{"formula": "TiMo3", "sg": "Cmmm, no. 65", "xc": "DFT (PBE)", "remark": "without LO-TO splitting", "highest phonon wavenumber at q = 0 (without LO–TO splitting) [cm-1]": 249}
{"formula": "zinc telluride", "sg": "F-43m, no. 216", "case": "biaxial ε∥ = +0.5%, (110) plane", "xc": "DFT (PBEsol)", "remark": "without LO-TO splitting", "highest phonon wavenumber at q = 0 (without LO–TO splitting) [cm-1]": 180, "measured": "unstrained ZnTe (zinc blende, F-43m): highest zone-centre phonon 177 cm⁻¹ (single crystal, 300 K, off-resonance Raman)"}
{"formula": "tin", "sg": "P63/mmc, no. 194", "xc": "GFN1-xTB (tight binding)", "remark": "without LO-TO splitting", "highest phonon wavenumber at q = 0 (without LO–TO splitting) [cm-1]": 221, "measured": "Sn (β-Sn, I41/amd): highest zone-centre phonon 132.5 cm⁻¹ (Γ5 mode, neutron scattering)"}
{"formula": "sodium yttrium fluoride", "sg": "R-3m, no. 166", "xc": "PET-MAD-S 1.6+D3(BJ) (machine-learned potential)", "remark": "without LO-TO splitting", "highest phonon wavenumber at q = 0 (without LO–TO splitting) [cm-1]": 462}
{"formula": "MgSnCSe", "sg": "R3m, no. 160", "case": "-0.8% uniaxial deformation along [11-20]", "xc": "DFT (PBEsol)", "remark": "without LO-TO splitting", "highest phonon wavenumber at q = 0 (without LO–TO splitting) [cm-1]": 640}
{"formula": "ordered Sn0.25Si0.75", "sg": "R3m, no. 160", "case": "lattice parameters set to GeSi3 values", "xc": "DFT (PBE)", "remark": "without LO-TO splitting", "highest phonon wavenumber at q = 0 (without LO–TO splitting) [cm-1]": 521}
{"formula": "MgCdZnO3", "sg": "P3m1, no. 156", "case": "+1.5% uniaxial deformation along [1-100]", "xc": "CHGNet 0.3.0 (machine-learned potential)", "remark": "without LO-TO splitting", "highest phonon wavenumber at q = 0 (without LO–TO splitting) [cm-1]": 524}
{"formula": "ZrCo3B2", "sg": "P6/mmm, no. 191", "case": "-1% uniaxial deformation along [11-20]", "xc": "PET-OMAD-S (machine-learned potential)", "remark": "without LO-TO splitting", "highest phonon wavenumber at q = 0 (without LO–TO splitting) [cm-1]": 651}
{"formula": "calcium iron hydride", "sg": "Fm-3m, no. 225", "xc": "MACE-MPA-0 (machine-learned potential)", "remark": "without LO-TO splitting", "highest phonon wavenumber at q = 0 (without LO–TO splitting) [cm-1]": 1762}
{"formula": "ScCu2GaO4", "sg": "P-3m1, no. 164", "case": "(0001) plane strained biaxially by +3%, remaining dimensions unchanged", "xc": "DFT (PBE)", "remark": "without LO-TO splitting", "highest phonon wavenumber at q = 0 (without LO–TO splitting) [cm-1]": 677}
{"formula": "CdZnO2", "sg": "P-4m2", "xc": "DFT (PBEsol)", "remark": "without LO-TO splitting", "highest phonon wavenumber at q = 0 (without LO–TO splitting) [cm-1]": 495}
{"formula": "CrRh3", "sg": "Pm-3m, no. 221", "xc": "DFT (LDA)", "remark": "without LO-TO splitting", "highest phonon wavenumber at q = 0 (without LO–TO splitting) [cm-1]": 242}
{"formula": "CsNaPb2Br6", "sg": "P4/mmm", "xc": "DFT (PBE)", "remark": "doubtful; without LO-TO splitting", "highest phonon wavenumber at q = 0 (without LO–TO splitting) [cm-1]": 291}
{"formula": "ordered Ta0.25Nb0.75P", "sg": "Cmmm, no. 65", "xc": "PET-OMat-S (machine-learned potential)", "remark": "without LO-TO splitting", "highest phonon wavenumber at q = 0 (without LO–TO splitting) [cm-1]": 384}
{"formula": "Se", "sg": "P3121", "case": "+3.6% shear strain between [0001] and [11-20]", "xc": "MACE-MPA-0+D3(BJ) (machine-learned potential)", "remark": "doubtful: it relaxed to a cell whose proportions differ from the given one's by over 8%; without LO-TO splitting", "highest phonon wavenumber at q = 0 (without LO–TO splitting) [cm-1]": 206, "measured": "unstrained Se (trigonal, P3121): highest zone-centre phonon 29.5 meV (A1 mode, Raman)"}
{"formula": "ThPt2", "sg": "Fd-3m", "xc": "DFT (PBEsol)", "remark": "without LO-TO splitting", "highest phonon wavenumber at q = 0 (without LO–TO splitting) [cm-1]": 221}
{"formula": "ordered KBr0.75Cl0.25", "sg": "Im-3m, no. 229", "xc": "r2SCAN+D4", "remark": "without LO-TO splitting", "highest phonon wavenumber at q = 0 (without LO–TO splitting) [cm-1]": 132}
{"formula": "In2AlSbAs2", "sg": "I-4m2, no. 119", "case": "(001) plane strained biaxially by -3%, remaining dimensions unchanged", "xc": "DFT (PBE)", "remark": "without LO-TO splitting", "highest phonon wavenumber at q = 0 (without LO–TO splitting) [cm-1]": 340}
{"formula": "PbSn4S5", "sg": "I4/mmm, no. 139", "xc": "DFT (PBE)", "remark": "without LO-TO splitting", "highest phonon wavenumber at q = 0 (without LO–TO splitting) [cm-1]": 212}
{"formula": "ordered In0.2Ga0.8N", "sg": "R3m, no. 160", "xc": "GFN1-xTB (tight binding)", "remark": "without LO-TO splitting", "highest phonon wavenumber at q = 0 (without LO–TO splitting) [cm-1]": 514}
{"formula": "cubic K2SnCl6", "sg": "Fm-3m", "xc": "PET-MAD-S 1.6 (machine-learned potential)", "remark": "without LO-TO splitting", "highest phonon wavenumber at q = 0 (without LO–TO splitting) [cm-1]": 314, "measured": "highest zone-centre phonon 322 cm⁻¹ (powder, Raman spectroscopy)"}
{"formula": "Li6PBi", "sg": "P-6m2, no. 187", "case": "biaxial ε∥ = -0.75%, (0001) plane", "xc": "DFT (PBE)", "remark": "without LO-TO splitting", "highest phonon wavenumber at q = 0 (without LO–TO splitting) [cm-1]": 471}
{"formula": "Al2NP", "sg": "R3m, no. 160", "xc": "DFT (PBE)", "remark": "without LO-TO splitting", "highest phonon wavenumber at q = 0 (without LO–TO splitting) [cm-1]": 628}
{"formula": "ordered Ga0.5Al0.5Sb", "sg": "R3m, no. 160", "case": "biaxial ε∥ = -1%, (0001) plane", "xc": "DFT (PBEsol)", "remark": "without LO-TO splitting", "highest phonon wavenumber at q = 0 (without LO–TO splitting) [cm-1]": 320}